Simulation summary

RbMgSb (P4/nmm), at 0.5 GPa by PBEsol => lowest optical phonon frequency at Γ (imaginary shown as negative) 63.57 cm^-1
Ba2ZrSnO6 (Fm-3m), at 2 GPa by HSE06 => computed Eg 6.09 eV; vs lab value: BaZr0.5Sn0.5O3 (alloy, Pm-3m) at ambient pressure: band gap = 4.2 eV (UV-vis diffuse reflectance at room temperature)
Rh3Sn (P63/mmc) by PBEsol => heat of formation -0.27 eV/atom
Ba3In2As2P2 (C2) by r2SCAN => static k value 19.5
PtSSe (C2/m) by r²SCAN+rVV10 => volume 21.4 Å^3/atom
ordered PbHgSe1.5Te0.5 (P3m1) by SevenNet-l3i5 (machine-learned potential) => volume 36.8 Å^3/atom
B5P3Sb2 (R3m), +2% equibiaxial strain in (0001) by PBEsol => volume 14.5 Å^3/atom
MgNiGa (I4mm) by PBEsol => single-crystal elastic constant C13 64.49 GPa, single-crystal elastic constant C33 105.2 GPa, single-crystal elastic constant C44 75.59 GPa, polycrystalline Poisson's ratio ν (Hill average) 0.277, longitudinal wave velocity of the polycrystalline aggregate 5.032 km/s, transverse elastic wave velocity in the polycrystal 2.796 km/s
MgAl3O (Pm-3m) by TM => volume 15.5 Å^3/atom
alpha-cristobalite SiO2 (P41212), +1% biaxial strain in the (110) plane by HSE06 => volume 15.5 Å^3/atom; vs lab value: unstrained SiO2 (P41212): volume = 14.36 Å³/atom (301 K, diffraction)
Se5S3 (P1), at 2 GPa by PET-OMAD-S+D3(BJ) (machine-learned potential) (remark: without LO-TO splitting) => top zone-centre optical mode 393 cm^-1
CdHgZn6Se8 (P3m1) by AK13 => hole eff. mass (directional harmonic avg.) 0.569 m₀